Computed values

AM05 gives Ti3N2O3 (Cmc21) (+1.6% biaxial strain in the (001) plane) a mean electron mass of 1.51 electron masses. rSCAN predicts that ordered HfGa0.75Al0.25 (Pmmm) has a calculated band gap of 0.00 eV. r2SCAN+rVV10 predicts that NbTaKNaO6 (R3) has an energy of formation of -2.86 eV per atom. r2SCAN predicts that KTaO3 (Pm-3m) (-4.5% uniaxial strain along [111]) has a lowest optical phonon at the zone centre (negative if imaginary) of 57.10 cm⁻¹, a mean electronic relative permittivity of 4.909, a long-wavelength refractive index (mean over directions) of 2.216 and a birefringence (extraordinary less ordinary index) of -0.048. Experimentally, unstrained KTaO3 (Pm-3m) has an electronic permittivity of 4.592 and a refractive index of 2.152 (single crystal, refractive index at 1539 nm).